a (100)-oriented Na5HCl4 surface [I4/mmm] (7.8 Å film) was studied in TPSS, where its computed direct band gap equals 4.204 eV. Measurements on bulk PbO (P4/nmm) find a smallest direct gap of 2.84 eV (300 K, optical absorption). Within HISS, an atomically thin sheet of PbO [P63mc] (1 layer) is found to have a computed direct band gap of 3.803 eV and a hole effective mass (harmonic mean over directions) of 1.459 m_e. Ca3InN3 [Cmcm] was studied in HISS, where its computed direct band gap equals 1.443 eV. Bi4Sb2Se4Te5 [Cm] was studied in HSE06+D3, where its computed direct band gap equals 0.726 eV. CaHgI2 [R-3m] was studied in HSEsol, where its computed direct band gap equals 4.323 eV. Measurements on bulk Sb2SeTe2 (alloy, R-3m) find a band gap of 0.42 eV (98 K, FTIR). An atomically thin sheet of Sb2SeTe2 [P-1] (2 layers) was studied in MS1, where its computed direct band gap equals 0.490 eV. An atomically thin sheet of SnH2F2 [P21] (2 layers) was studied in rVV10, where its computed direct band gap equals 4.239 eV. The (11-20) surface of PdPbF6 [R-3m] (3.7 Å film) was studied in HSE06, where its computed direct band gap equals 3.601 eV. Within PBEsol, LuSeO3Cl [Pnma] is found to have a computed direct band gap of 4.394 eV. a (001)-oriented Y2Se3 surface [Fddd] (6.0 Å film) was studied in HSE06, where its computed direct band gap equals 2.709 eV. a (010)-oriented LuBiO4 surface [C2/c] (16.4 Å film) was studied in HSE06, where its computed direct band gap equals 2.441 eV. Within HSE12s, a (11-20)-oriented Cs2PdTeO6 surface [P-3m1] (12.8 Å film) is found to have a computed direct band gap of 3.774 eV. MgSnO2 [Pmm2] was studied in LDA, where its computed direct band gap equals 1.773 eV. Within r2SCAN, InAl2N3 [Cc] is found to have a computed direct band gap of 2.529 eV. Within HSE12s, a sheet of Nb3SBr7 [P3m1] (2 layers) is found to have a computed direct band gap of 0.715 eV. The (110) surface of CsO [Cmce] (8.0 Å film) was studied in PBEsol, where its computed direct band gap equals 1.135 eV. Within N12-SX, a (11-20)-oriented ordered Cs0.5Na2.5Bi surface [P3m1] (10.9 Å film) is found to have a computed direct band gap of 0.460 eV. BaPb2F5I [P4/nmm] was studied in HSE06, where its computed direct band gap equals 4.158 eV. a (010)-oriented Cs2Al2P2S surface [C2/m] (9.9 Å film) was studied in r2SCAN+SOC, where its computed direct band gap equals 2.023 eV. Within HSE06, PbN3Br [Pnma] is found to have a computed direct band gap of 3.983 eV. An atomically thin sheet of In2Ga2S3Se [Cm] (2 layers) was studied in PBEsol+D3+SOC, where its computed direct band gap equals 1.477 eV. Within HISS, the (10-11) surface of BaCaBiBr [R-3m] (13.5 Å film) is found to have a computed direct band gap of 2.337 eV. Within HISS+SOC, a (110)-oriented Ba4Bi2S surface [C2/m] (8.9 Å film) is found to have a computed direct band gap of 0.888 eV. Experimentally, bulk Zr0.5Ti0.5O2 (alloy, Pbcn) has a band gap of 3.65 eV (diffuse reflectance at room temperature). Within PBEsol, a (001)-oriented ordered Zr0.5Ti0.5O2 surface [P21] (15.3 Å film) is found to have a computed direct band gap of 2.424 eV.